{"formula": "In3GaAlP5", "sg": "R3m", "xc": "r2SCAN meta-GGA", "formation enthalpy [eV atom⁻¹]": -0.44}
{"formula": "BeCs4Sb2", "sg": "R-3m, rhombohedral", "case": "in the unit cell of Cs4BeAs2", "xc": "HSE06 hybrid DFT", "computed minimum vertical band gap [eV]": 2.201}
{"formula": "PtPdH6", "sg": "R-3, rhombohedral", "case": "under biaxial strain of -1.6% in the (10-10) plane", "xc": "r2SCAN+SOC", "near-Fermi-level density of states (DOS, window half-width ≈ 0.2 eV) [states/eV per atom]": 0.129, "strain energy [meV per atom]": 1.061, "average in-plane normal stress (+ tensile, − compressive) [GPa]": -1.248}
{"formula": "AlAgCu4", "sg": "F-43m", "xc": "r2SCAN-L", "near-Fermi-level density of states (DOS, window half-width ≈ 0.2 eV) [states/eV per atom]": 0.420}
{"formula": "NiBaF6", "sg": "R-3m, rhombohedral", "case": "uniaxial [1-100] strain of +1%", "xc": "r2SCAN0", "computed minimum vertical band gap [eV]": 4.941}
{"formula": "SrS3", "sg": "Aea2, orthorhombic", "xc": "PBEsol+D3", "mean atomic volume [Å³ per atom]": 23.6}
{"formula": "GeO2", "sg": "Ama2, orthorhombic", "experiment": "GeO2 (rutile, P42/mnm): optical gap = 5.35 eV (direct-allowed transition)", "xc": "HSE06 hybrid DFT", "computed band gap [eV]": 5.75}
{"formula": "PbSnAlNaO6", "sg": "R3, rhombohedral", "xc": "GGA-PBEsol", "bulk modulus [GPa]": 130}
{"formula": "ordered Mg0.75Cd0.25S", "sg": "P-43m, cubic", "case": "uniaxial [001] strain of -2.25%", "xc": "r2SCAN meta-GGA", "mean atomic volume [Å³ per atom]": 23.2}
{"formula": "Au3PSe4", "sg": "Pmn21", "xc": "HSE06 hybrid DFT", "mean atomic volume [Å³ per atom]": 25.7}
{"formula": "Nb2Ni", "sg": "Fmmm", "xc": "r2SCAN meta-GGA", "remark": "without LO-TO splitting", "top zone-centre optical mode [cm^-1]": 233}
{"formula": "Hg5SSeTe3", "sg": "Cm, monoclinic", "xc": "HISS", "mean atomic volume [Å³ per atom]": 31.4}
{"formula": "Li2InAlSe4", "sg": "I-4", "xc": "WC", "mean atomic volume [Å³ per atom]": 24.7}
{"formula": "SnF2Cl2", "sg": "P2/c", "case": "at 4.5 GPa", "xc": "r2SCAN+D3(BJ)", "mean atomic volume [Å³ per atom]": 17.8}
{"formula": "ordered In0.2Al0.8N", "sg": "R3m, rhombohedral", "xc": "GGA-PBEsol", "mean atomic volume [Å³ per atom]": 11.4}
{"formula": "Sr3STe2", "sg": "P-3m1, trigonal", "case": "in the unit cell of Ba3STe2", "xc": "GLLB-SC", "computed band gap [eV]": 4.10}
{"formula": "BaReN3", "sg": "Cmcm", "xc": "r2SCAN meta-GGA", "theoretical density [g/cm³]": 7.464, "⟨d_NN⟩ [Å]": 1.830, "lattice parameter along the a axis [Å]": 4.232, "b-axis lattice constant [Å]": 13.28, "c-axis length [Å]": 5.787, "mean Re-site bond distance (CN = 4) [Å]": 1.896}
{"formula": "Ni2HfSi2", "sg": "I4/mmm, tetragonal", "case": "under an applied pressure of 10 GPa", "xc": "GGA-PBEsol", "mean atomic volume [Å³ per atom]": 12.6}
{"formula": "AlNi2Co", "sg": "R-3m, rhombohedral", "case": "in the unit cell of CoNi2Cu", "xc": "rev-vdW-DF2", "magnetization M [μ_B/atom]": 0.52}
{"formula": "Ba2GeS4", "sg": "Ama2, orthorhombic", "experiment": "Ba2GeS4 (Pnma): volume = 26.92 Å³/atom (diffraction)", "xc": "MACE-MPA-0 (machine-learned potential)", "mean atomic volume [Å³ per atom]": 30.2}
{"formula": "IrLiK2Br6", "sg": "P-3m1, trigonal", "xc": "GGA-PBEsol", "lowest zone-center optical phonon frequency (negative if imaginary) [cm^-1]": -27.00, "average ε_∞": 3.562, "polarization-averaged long-wavelength refractive index": 1.887, "optical birefringence (extraordinary minus ordinary)": -0.032}
{"formula": "Ga4AlN4As", "sg": "I-4m2", "xc": "r2SCAN+SOC", "mean atomic volume [Å³ per atom]": 13.0}
{"formula": "Cu3AgNi", "sg": "Imm2, orthorhombic", "case": "under biaxial strain of -3% in the (001) plane", "xc": "EAM (force field)", "mean atomic volume [Å³ per atom]": 13.0}
{"formula": "IrPd7", "sg": "Fm-3m", "xc": "GGA-PBEsol", "lowest zone-center optical phonon frequency (negative if imaginary) [cm^-1]": 105.9, "EPC constant λ": 0.335, "electron mean free path (EMFP) at 300 K [nm]": 4.922}
{"formula": "CuLuSi", "sg": "P6_3mc, hexagonal", "case": "under biaxial strain of +3% in the (0001) plane", "xc": "HSE06 hybrid DFT", "computed band gap [eV]": 0.00}
{"formula": "InZn5Rh4La2", "sg": "Cmmm, orthorhombic", "xc": "HSE06 hybrid DFT", "remark": "doubtful: the cell and its end members may not have kept one structure", "mixing enthalpy with respect to P6/mmm LaRh2Zn3 and P6/mmm LaRh2In3 [meV per atom]": 2.904}
{"formula": "CdCaBr2", "sg": "R-3m, rhombohedral", "xc": "DFT-LDA", "m_e* [mₑ]": 0.34}
{"formula": "AgCoP", "sg": "F-43m", "xc": "SCAN+rVV10", "formation enthalpy [eV atom⁻¹]": 0.13}
{"formula": "RhNb", "sg": "P4/mmm, tetragonal", "case": "under biaxial strain of -0.8% in the (100) plane", "xc": "DFT-LDA", "near-Fermi-level density of states (DOS, window half-width ≈ 0.2 eV) [states/eV per atom]": 0.790, "avg. Fermi velocity v_F [10⁵ m/s]": 6.243, "strain energy [meV per atom]": 2.708, "average in-plane normal stress (+ tensile, − compressive) [GPa]": -3.720}
{"formula": "CsRbKSb", "sg": "F-43m", "xc": "PBEsol+D3", "computed minimum vertical band gap [eV]": 1.155}
{"formula": "AlIn2N3", "sg": "Pm, monoclinic", "xc": "GGA-PBEsol", "maximum phonon frequency at Γ (simulation cell) [cm^-1]": 678.8}
{"formula": "InBSb2", "sg": "R3m, rhombohedral", "xc": "r2SCAN+SOC", "near-Fermi-level density of states (DOS, window half-width ≈ 0.2 eV) [states/eV per atom]": 0.300}